DFT results

| Crystal | Symmetry | Case | experimental value | Theory | Remark | Result |
|---|---|---|---|---|---|---|
| CrWB8 | #31 | at 8 GPa | - | DFT-r2SCAN | - | unit-cell edge length a 2.893 Å; lattice constant b 11.16 Å; c 4.809 Å; density ρ 6.894 g cm⁻³; mean nearest-neighbour distance 1.819 Å |
| Hf2Ir5Mn | #38 | - | - | PET-OMat-S (machine-learned potential) | - | volume per atom 15.6 Å3/atom |
| Co3Mn2Al2Ni | #115 | - | - | PET-OMat-S (machine-learned potential) | without LO-TO splitting | highest phonon wavenumber at q = 0 (without LO–TO splitting) 362 cm-1 |
| Zr2Ta2C3 | C2/m | - | - | vdW-DF-cx | - | calculated band gap 0.00 eV |
| ZrPdAuPb | F-43m | - | - | SCAN | - | volume per atom 19.5 Å3/atom |
| BaDyO6I | #149 | - | - | SevenNet-0 (machine-learned potential) | - | B_0 70 GPa |
| EuHCl (europium hydride chloride) | #129 | +1% uniaxial strain along [110] | - | PET-OMat-S (machine-learned potential) | - | volume per atom 18.9 Å3/atom |
| K3SiH7 | #127 | - | - | DFT-PBEsol | - | E_form -0.21 eV per atom |
| Sc5Sb4S | Immm | - | - | MACE-MPA-0 (machine-learned potential) | - | volume per atom 24.1 Å3/atom |
| Tl2FeSe2 | #72 | on the lattice of K2FeSe2 | - | DFT-PBEsol | - | total magnetic moment per atom 0.80 μB per atom |
| U3O8 (triuranium octoxide) | #189 | - | U3O8 (orthorhombic, Amm2): density 8.39 g/cm³ (theoretical (fully dense)) | DFT-PBEsol | - | density ρ 8.564 g cm⁻³; mean nearest-neighbour distance 2.105 Å; unit-cell edge length a 6.761 Å; c 4.124 Å; minimum U–neighbor distance d_min 2.063 Å |
| Eu2Rh2Al8SiGe3 | #107 | at 8 GPa | - | DFT-PBEsol | - | relative change in volume ΔV/V_0 -6.937 % |
| Zn3CdBi | #11 | - | - | DFT-PBEsol | - | average DOS within approximately ±0.2 eV of the Fermi level 0.343 states/eV per atom |
| FePtCu | #44 | spins parallel | - | DFT-PBEsol | - | volume per atom 12.8 Å3/atom |
| α-tin selenide | - | +6.75% shear strain between [100] and [001] | - | r2SCAN+rVV10 | - | mean nearest-neighbour distance 2.750 Å; minimum first-shell distance around Sn 2.740 Å; maximum distance from Sn to its first-shell neighbors 2.782 Å |
| ScRhGe | #189 | - | - | r2SCAN+rVV10 | - | volume per atom 16.3 Å3/atom |
| β-InSe | P63/mmc | -1% uniaxial strain along [0001] | unstrained InSe (P63/mmc): highest zone-centre phonon 227 cm⁻¹ (micro-Raman at room temperature) | PET-MAD-S 1.6+D3(BJ) (machine-learned potential) | without LO-TO splitting | highest phonon wavenumber at q = 0 (without LO–TO splitting) 233 cm-1 |
| Ti3Nb2C4 | #12 | - | - | PET-OMat-S (machine-learned potential) | - | B_0 206 GPa |
| TiZnCd2 | P4/mmm | - | - | DFT-HSE06 | - | E_form 0.03 eV per atom |
| Ba2Ca2Hg4BiSb3 | #8 | - | - | DFT-PBEsol | - | density ρ 8.061 g cm⁻³; mean nearest-neighbour distance 3.095 Å; unit-cell edge length a 17.99 Å; lattice constant b 4.794 Å; c 9.473 Å; β angle of the conventional unit cell 119.2 ° |
| TaWCo2 | #11 | - | - | SCAN+rVV10 | - | average DOS within approximately ±0.2 eV of the Fermi level 0.754 states/eV per atom |
| K2CdGe | #63 | at 3 GPa | - | DFT-HSE06 | - | calculated minimum direct band gap 0.623 eV |
| WCr2PtN | P4/mmm | - | - | WC | - | calculated band gap 0.00 eV |
| TaPtTe5 | Cmcm | - | - | rev-vdW-DF2 | - | average DOS within approximately ±0.4 eV of the Fermi level 0.304 states/eV per atom |
| Ta2MoO8 | #35 | at 5 GPa | - | GLLB-SC | doubtful | m_e* 0.73 mₑ |
| Fe3PtPdNi7 | #69 | Fmmm order with 80% unlike pairs | - | DFT-r2SCAN | - | total magnetic moment per atom 1.30 μB per atom |
| Rh5GaAs | P4/mmm | - | - | DFT-PBEsol | doubtful: two programs disagree under PBEsol | optical extinction coefficient at a wavelength of 589 nm 4.050; refractive index at 193 nm 1.386 |
| CuAu-ordered InGaP2 | P-4m2 | -1.2% biaxial strain in the (001) plane | unstrained In0.5Ga0.5P (alloy): band gap 1.99 eV (13 K, direct) | GW (G₀W₀@PBEsol) | - | calculated band gap 1.66 eV |
| BiVCl6 | R-3 | - | - | AM05 | doubtful: it includes the strain energy of another functional's geometry | E_form -0.99 eV per atom |
| rock-salt InAs | Fm-3m | - | - | DFT (LDA) | - | average DOS within approximately ±0.2 eV of the Fermi level 0.548 states/eV per atom; average band velocity magnitude at E_F 8.871 10⁵ m/s |
| HgSc4As4Se | #160 | - | - | mBEEF | - | calculated band gap 1.75 eV |
| Ga4BSbAs4 | #44 | - | - | PET-OMAD-S (machine-learned potential) | - | E_form -0.11 eV per atom |